* ordered PbS₀.₅Se₀.₃₇₅Te₀.₁₂₅ (space group P1̄): r2SCAN calculated width of the largest electronic gap close to EF 0.732 eV, calculated ε(lowest unoccupied) − ε(highest occupied) 0.732 eV
* delafossite ScCuO₂ (space group R3̄m): HSE06 calculated width of the largest electronic gap close to EF 3.627 eV, calculated ε(lowest unoccupied) − ε(highest occupied) 3.627 eV; vs measured: optical gap = 3.88 eV (3-layer polytype, powder, UV-vis absorption spectra)
* ordered Cd₀.₅Zn₀.₅O (space group R3m), neutral Zn-site vacancy (V_Zn) (site 2 of 2), 32-atom host supercell: CAM-B3LYP (remark: doubtful) calculated width of the largest electronic gap close to EF 1.173 eV
* ordered CdS₀.₇₅Se₀.₁₂₅Te₀.₁₂₅ (space group R3m), neutral Te self-interstitial (Teᵢ), 48-atom host supercell: revPBE0 calculated width of the largest electronic gap close to EF 1.718 eV, calculated ε(lowest unoccupied) − ε(highest occupied) 1.718 eV
* 2H-YCuO₂ (space group P6₃/mmc): HSE06 calculated width of the largest electronic gap close to EF 3.987 eV, calculated ε(lowest unoccupied) − ε(highest occupied) 3.987 eV; vs measured: YCuO2 (phase not stated): optical gap = 3.5 eV
* Ag₂AlAsS₄ (space group P1), neutral S-site vacancy (V_S) (site 2 of 4), 32-atom host supercell: HSE06 calculated width of the largest electronic gap close to EF 1.921 eV, calculated ε(lowest unoccupied) − ε(highest occupied) 1.921 eV
* Ga₃P₂As (space group C2/m), neutral Ga-site vacancy (V_Ga) (next to 1 Ga and 3 P), 36-atom host supercell: MS0 (remark: doubtful: the moment doesn't fit the electron count, so bands are partly filled on this k-mesh) calculated width of the largest electronic gap close to EF 0.385 eV, calculated ε(lowest unoccupied) − ε(highest occupied) 0.000 eV
* ZnAl2O4 spinel (space group Fd-3m): LDA calculated width of the largest electronic gap close to EF 4.195 eV, calculated ε(lowest unoccupied) − ε(highest occupied) 4.195 eV
* Mg2HgZnTe4 (space group P-4m2): PBEsol calculated width of the largest electronic gap close to EF 0.973 eV, calculated ε(lowest unoccupied) − ε(highest occupied) 0.973 eV
* Al₆C₃N₂ (space group R3̄m), Ir at the Al position (Ir_Al) (next to 1 N), 1 in every 24 substituted: r2SCAN0 (remark: doubtful: the moment doesn't fit the electron count, so bands are partly filled on this k-mesh) calculated width of the largest electronic gap close to EF 1.981 eV, calculated ε(lowest unoccupied) − ε(highest occupied) 0.000 eV, net spin magnetic moment per cell 1 μB, largest single-site spin moment (m_max) 0.331 μB
* FrTl₂Cl₃ (space group I4/mmm), neutral Cl-site vacancy (V_Cl) (next to 1 Fr and 5 Tl), 30-atom host supercell: r2SCAN+rVV10 calculated width of the largest electronic gap close to EF 2.439 eV, calculated ε(lowest unoccupied) − ε(highest occupied) 0.572 eV
* OsGa₂ (space group Fddd): rMS-RPBEl calculated width of the largest electronic gap close to EF 0.710 eV, calculated ε(lowest unoccupied) − ε(highest occupied) 0.710 eV